[GGA-PBE] shandite-type Co3Sn2S2, ferromagnetic order: net moment = 0.14 μB/atom; vs experiment: Co3Sn2S2 (R-3m): saturation moment per atom 0.1243 μB (powder, magnetisation)
[GGA-PBEsol] rhombohedral Zn2Ni3O5 (#166), AFM stacking of FM (11-20) layers (remark: doubtful: the cell isn't fully relaxed): net moment = 0.00 μB/atom
[LDA] monoclinic CoNi2Pt (#10): net moment = 0.80 μB/atom
[GGA-PBE] cubic Ca3Fe4Ga4 (#217): net moment = 0.59 μB/atom